Simulation summary

r2SCAN+U+rVV10 run on Br4 Cr1 Ni1 in Pc, no. 7 finished: site magnetic moment (max.) = 3.57 μB, magnetization = 0.16 T, energy of the lowest non-ferromagnetic order relative to the ferromagnetic state = -16.1 meV per magnetic atom
GGA-PBE run on chromium sulfur bromide in I4_1md, no. 109 finished: site magnetic moment (max.) = 2.73 μB, magnetization = 0.53 T, energy of the lowest non-ferromagnetic order relative to the ferromagnetic state = 26 meV per magnetic atom [experiment: CrSBr (orthorhombic FeOCl-type, Pmmn): ordered moment 3.09 μB (for Cr, 1.8 K, neutron powder diffraction); CrSBr (orthorhombic layered van der Waals, Pmmn): saturation moment per atom 0.9167 μB (single crystal, in a saturating field, magnetization)]
r2SCAN meta-GGA run on LaMnNi4 in P63/mmc finished: site magnetic moment (max.) = 3.56 μB, magnetization = 0.67 T, modulus of the electron spin polarization P(E_F) = 48 %, energy of the lowest non-ferromagnetic order relative to the ferromagnetic state = 101.2 meV per magnetic atom [experiment: LaMnNi4 (alloy, P6/mmm): ordered moment 3.25 μB (for Mn, 30 K, neutron powder diffraction)]
r2SCAN meta-GGA run on CsCl-type HfCo finished: site magnetic moment (max.) = 1.44 μB, magnetization = 0.35 T, modulus of the electron spin polarization P(E_F) = 63 %